Calculated properties

r2SCAN + spin-orbit coupling predicts that trigonal CdZn4Te5 [P3m1] has a undoped Seebeck coefficient with scattering by density of states (600 K) of -916 μV/K and a undoped Seebeck coefficient with scattering by density of states (900 K) of -617 μV/K.
r2SCAN+rVV10 gives monoclinic CaAg2NpBr8 [P2/m] a volume of 30.6 Å³/atom.
HSE06 + spin-orbit coupling gives holes in tetragonal Ga2TeSe4 [I4/m] a highest power factor over relaxation time (with a coefficient of at least 100 microvolt per K, 300 K) of 14 ×10¹⁰ W/(m K² s).
r2SCAN + spin-orbit coupling predicts that orthorhombic Fe4AlGe [Pmc2_1] has a magnetic anisotropy constant of 0.12 MJ/m³, a magnetic anisotropy energy of 0.014 meV per magnetic atom, a magnetic anisotropy field of 0.19 T, a magnetic hardness parameter of 0.25 and a bound on the energy product of 204 kJ/m³.
GW (G0W0 from r2SCAN) gives rhombohedral LuCuO2 [R-3m] a computed band gap of 4.03 eV.
r2SCAN gives tetragonal ZnBe3O4 [I-42m] a powder d of 0.12 pm/V, a largest d with pump and harmonic polarised alike of 0.16 pm/V and a Miller ratio of 0.010 pm/V.
r2SCAN with HSE06 band edges gives Sb on Sn's site in SrSnV2O8 [C2/c] (in the growth that favours it most) (remark: further charges may be stable) a formation energy with Fermi level in mid gap of -0.56 eV.
r2SCAN+rVV10 with HSE06 band edges gives cubic Si(111)/orthorhombic Pb3O4(110) (remark: this method missed its lab check) a conduction offset (film less substrate) of -0.39 eV.
r2SCAN + spin-orbit coupling gives NbCoRhPd [Pmmm] an orbital moments (spins along c, Nb) of 0.000 μB and an orbital moments (spins along c, Co) of 0.061 μB.
r2SCAN gives monoclinic Ti4IrGa [C2/m] a field gradient Vzz (Ir) of -14.2 ×10²¹ V/m², a field gradient's asymmetry (Ir) of 0.51, a quadrupole coupling size (Ir) of 280 MHz and a highest NQR line (Ir) of 146 MHz.
r2SCAN+rVV10 predicts that orthorhombic SrAg2SiSe4 [I222] has a rms displacement at 298 K (Si, a) of 0.096 Å, a rms displacement at 298 K (Si, b) of 0.104 Å, a rms displacement at 298 K (Si, c) of 0.106 Å, a rms displacement at 298 K (Se, a) of 0.110 Å, a rms displacement at 298 K (Se, b) of 0.117 Å and a rms displacement at 298 K (Se, c) of 0.126 Å.
r2SCAN predicts that Ag2GeS3 [Cmc21] has a hole polaron mass of 1.3 m_e.
r2SCAN+DMFT on the frontier bands at 600 K, paramagnetic gives CdCl2-type CoCl2 (at the r2SCAN+U+rVV10 geometry) a computed band gap of 3.10 eV. In experiments on it, the optical gap is 3.35 eV (single crystal, charge-transfer absorption edge).
HSE06 + spin-orbit coupling predicts that orthorhombic Ba5In4Te4S7 [Imm2] has a undoped conductivity over relaxation time (900 K) of 1.8e-05 ×10¹⁸ per Ω m s.
r2SCAN with HSE06 band edges predicts that the point defect Rb_i in rhombohedral RbZr2(PO4)3 [R-3c] (in the growth limit that most favours this defect) (remark: further charges may be stable) has a formation energy with Fermi level in mid gap of 0.48 eV.
r2SCAN predicts that tetragonal MgCd4O5 [I-4] has a rms displacement along one axis at 0 K (Mg) of 0.052 Å, a rms displacement along one axis at 0 K (Cd) of 0.042 Å and a rms displacement along one axis at 0 K (O) of 0.058 Å.
r2SCAN+rVV10 predicts that tetragonal La2Bi2TeSe [P4mm] has a field gradient Vzz (Bi) of -96.1 ×10²¹ V/m², a field gradient's asymmetry (Bi) of 0.01, a quadrupole coupling size (Bi) of 980 MHz, a highest NQR line (Bi) of 163 MHz, a field gradient Vzz (Te) of -6.38 ×10²¹ V/m² and a field gradient's asymmetry (Te) of 0.00.
HSE06 + spin-orbit coupling predicts that electron transport in trigonal Ge2Sb2Se5 [P-3m1] has a Seebeck coefficient at 300 K (doping 1e+18 per cm³) of 8 μV/K.
r2SCAN with HSE06 band edges predicts that the point defect Mo_Nb in orthorhombic KNb3O8 [Cmcm] (Wyckoff site 8f, x = 0, y = 0.37, z = 0.06, optimal growth conditions for forming this defect) has a formation energy with Fermi level at valence band top (charge +1) of -3.02 eV, a formation energy with Fermi level at valence band top (charge 0) of 0.12 eV and a formation energy with Fermi level at valence band top (charge -1) of 4.18 eV.
r2SCAN + spin-orbit coupling gives monoclinic Ag2Mn2GeS6 [C2/m] an orbital moments (spins along [1 −0.03 −0.91], Mn) of -0.002 μB, an orbital moments (spins along [1 −0.29 1], Ag) of 0.003 μB and an orbital moments (spins along [1 −0.29 1], Mn) of 0.004 μB.
r2SCAN gives Nd3BiO4Cl4 [Pmm2] (remark: 4f levels left out) a computed band gap with spin-orbit coupling of 3.65 eV and a computed least direct gap with spin-orbit coupling of 3.77 eV.
r2SCAN + spin-orbit coupling predicts that rhombohedral Y3ZrFe8 [R3m] has an orbital moments (spins along c, Zr) of -0.025 μB and an orbital moments (spins along a, Zr) of -0.025 μB.
r2SCAN gives tetragonal TaPt12Sn3 [P4/mmm] a field gradient Vzz (Ta) of -1.29 ×10²¹ V/m², a quadrupole coupling size (Ta) of 98.6 MHz and a highest NQR line (Ta) of 21.1 MHz.
r2SCAN gives ScPt2Sn [Cmcm] a field gradient Vzz (Pt) of 22.9 ×10²¹ V/m² and a field gradient's asymmetry (Pt) of 0.99.